With an optimally tuned hybrid with spin-orbit coupling, we obtain for α-zirconium tungstate (with r2SCAN cell and atomic positions) a calculated smallest direct gap of 6.30 eV. Experiment gives it a band gap of 4.0 eV.

Calculations on rock-salt silver monochloride [Fm-3m] with r²SCAN+rVV10 yield a calculated smallest direct gap of 3.60 eV. Measurements on it find a smallest direct gap of 5.15 eV (single crystal, direct transition at zone centre).

With HSE06+D3, we obtain for CaNb2O6 [Pbcn] a calculated smallest direct gap of 5.49 eV.

Calculations on Ba3Bi2TeO9 [P-3c1] with r²SCANh yield a calculated smallest direct gap of 3.32 eV.